Computed values

According to revPBE+D3, wurtzite ZnS [P63mc] has an elastic constant C33 of 149 GPa, an elastic constant C44 of 25.7 GPa and an elastic constant C66 of 30.4 GPa. Experiment gives it a C33 of 140 GPa (single crystal, ultrasonic), a C44 of 28.6 GPa and a C66 of 32.4 GPa.
According to r2SCAN+D4, Heusler AlHfNi₂ [#225] has a volume of 13.7 Å³/atom.